DFT results

B4 ZnO, +1% axial strain in the [0001] direction; GGA-PBEsol; mean transverse strain: -0.333 %
HfZr3N4 [P-6m2]; r²SCAN; bulk modulus: 263 GPa
alpha-KHF2, P = 16 GPa; LDA; volume: 9.7 Å³/atom [observed: KHF2 (I4/mcm) at ambient pressure: volume 13.68 Å³/atom (diffraction)]
Ag2InGe [P4/mmm, tetragonal]; LDA; formation energy: 0.11 eV/atom
rock-salt BaS [Fm-3m]; GGA-PBEsol; theoretical band gap: 2.04 eV [observed: band gap 3.81 eV (NaCl type, single crystal, 2 K, indirect, X conduction band to Γ valence band)]
AlBAs2 [R3m]; GGA-PBEsol; elastic constant C13: 44.28 GPa; elastic constant C33: 227.9 GPa; elastic constant C44: 50.94 GPa; Poisson's ratio (Hill average): 0.230; Vickers hardness (empirical estimate): 8.975 GPa; longitudinal speed of sound in a polycrystal: 6.289 km/s
antiperovskite K3AuO; PBE0@PBE; theoretical smallest direct gap: 2.636 eV
griceite (LiF); LDA; volume: 7.5 Å³/atom [observed: volume 8.17 Å³/atom (diffraction)]
fluorite-type AuGa2, (001)-plane biaxial strain: +3%, cell clamped out of plane; GGA-PBEsol; resistivity at 300 K: 10.9 μΩ cm [observed: unstrained AuGa2 (Fm-3m): resistivity 12.9 μΩ cm (293 K, quoted from Jan and Pearson)]
RbKBr2 [P4/mmm, tetragonal]; GGA-PBEsol; shear modulus (Hill average): 7.44 GPa; Young's modulus (Hill average): 19.08 GPa; highest zone-centre vibration of the computed cell: 104.7 cm⁻¹; energy of mixing from KBr and RbBr in the Fm-3m structure: 7.007 meV/atom; Poisson's ratio (Hill average): 0.283; longitudinal speed of sound in a polycrystal: 2.806 km/s
AgCuSn2 [P-3m1, trigonal]; SevenNet-0 (machine-learned potential); bulk modulus: 63 GPa
hexagonal InN, P = 3 GPa; PET-OMAD-S (machine-learned potential); volume: 15.2 Å³/atom [observed: InN (P63mc) at ambient pressure: volume 15.39 Å³/atom (diffraction)]
B2 ScAg [Pm-3m], at 10 GPa; r²SCAN; density of states within about 0.2 eV of the Fermi level: 0.672 states/eV per atom; mean Fermi velocity: 5.393 10⁵ m/s; Drude plasma energy (mean over directions): 5.631 eV; resistivity times mean free path, ρλ (mean over directions): 9.352 10⁻¹⁶ Ω m²
TiW3Al2C2 [P3m1]; PET-OMat-S (machine-learned potential); shear modulus (Hill average): 100.8 GPa; Young's modulus (Hill average): 255.9 GPa; elastic constant C11: 299.3 GPa; elastic constant C12: 91.92 GPa; elastic constant C13: 145.0 GPa; elastic constant C33: 304.8 GPa
LaNi2Si2 [I4/mmm, tetragonal]; r²SCAN; density of states within about 0.2 eV of the Fermi level: 0.723 states/eV per atom; Drude plasma energy (mean over directions): 4.626 eV; Drude plasma energy (in the basal plane): 4.342 eV; Drude plasma energy (along c): 5.148 eV; resistivity times mean free path, ρλ (mean over directions): 11.88 10⁻¹⁶ Ω m²; resistivity times mean free path, ρλ (in the basal plane): 12.54 10⁻¹⁶ Ω m²
2H-SiC [P6_3mc, hexagonal], -1.2% axial strain in the [0001] direction; GFN1-xTB (tight binding); volume: 11.2 Å³/atom [observed: unstrained SiC (P63mc): volume 10.34 Å³/atom (diffraction)]
RuSiO4 [I4_1md, tetragonal]; PET-OMAD-S (machine-learned potential); shear modulus (Hill average): 137.8 GPa; Young's modulus (Hill average): 354.1 GPa; highest zone-centre vibration of the computed cell: 841.9 cm⁻¹; energy of mixing from SiO2 and RuO2 in the P42/mnm structure: 100.8 meV/atom; Poisson's ratio (Hill average): 0.285; longitudinal speed of sound in a polycrystal: 8.841 km/s
wurtzite ZnS, +1% axial strain in the [0001] direction; GGA-PBEsol; lattice constant a: 3.769 Å; lattice constant c: 6.264 Å; density: 4.199 g/cm³; mean distance to the nearest neighbour: 2.319 Å; shortest distance from Zn to its first shell of neighbours: 2.319 Å; longest distance from Zn to its first shell of neighbours: 2.330 Å [observed: unstrained ZnS (wurtzite 2H, P63mc): density 4.09 g/cm³ (X-ray density); unstrained ZnS (wurtzite, P63mc): a = 3.814, c = 6.258 Å (298 K)]
GaInN2 [R3m]; revPBE+D3(BJ) (remark: doubtful: the gap is so narrow that the bands may be inverted); electron effective mass: 0.04 m_e
TaC [P-6m2, hexagonal], constrained to the WC lattice; LDA; density of states within about 0.2 eV of the Fermi level: 0.678 states/eV per atom; mean Fermi velocity: 4.352 10⁵ m/s
TaNbC2 [P4/mmm]; TPSS; density of states within about 0.2 eV of the Fermi level: 0.335 states/eV per atom; mean Fermi velocity: 8.582 10⁵ m/s
CsHgF3 [Pm-3m], on the lattice of CsCdF3; LDA+SOC; electron effective mass: 0.32 m_e
rosiaite-type PbSb2O6, (0001) in-plane biaxial strain of +2%; GGA-PBEsol; hole mass (harmonic mean over directions): 0.698 m_e; energy relative to the unstrained cell: 9.382 meV/atom; mean in-plane stress, positive in tension: 5.217 GPa
rock-salt NaF; GGA-PBE; theoretical smallest direct gap: 6.089 eV [observed: band gap 11.5 eV (approximate value)]
cubic AlP, +0.8% axial strain in the [001] direction; GGA-PBEsol; volume: 20.5 Å³/atom
fcc Cu, P = 4 GPa; GGA-PBEsol; lattice constant a: 3.536 Å; density: 9.545 g/cm³; mean distance to the nearest neighbour: 2.500 Å; shortest distance from Cu to its first shell of neighbours: 2.500 Å; longest distance from Cu to its first shell of neighbours: 2.500 Å; change in volume: -2.220 % [observed: Cu (Fm-3m) at ambient pressure: a = 3.615 Å (polycrystal, electropolished, commercial-purity copper M1, X-ray diffraction), density 8900 kg/m³, or 8.9 g/cm³ (300 K)]
LuAsO3 [R-3c, rhombohedral]; SCAN; theoretical smallest direct gap: 0.374 eV
Ti4CN3 [P4/mmm, tetragonal]; PET-OMAD-S (machine-learned potential); bulk modulus: 270 GPa
Ga2SbP3 [I-4m2, tetragonal]; GGA-PBEsol; volume: 23.0 Å³/atom
rock-salt CaO; revPBE+D3(BJ); volume: 13.6 Å³/atom [observed: volume 13.95 Å³/atom (298 K, diffraction)]
Li8ICl7 [Fm-3m, cubic]; GGA-PBE (remark: doubtful: it includes the strain energy of another functional's geometry); energy of mixing from LiCl and LiI in the Fm-3m structure: 33.75 meV/atom
rock-salt TiC [Fm-3m]; revPBE; theoretical band gap: 0.00 eV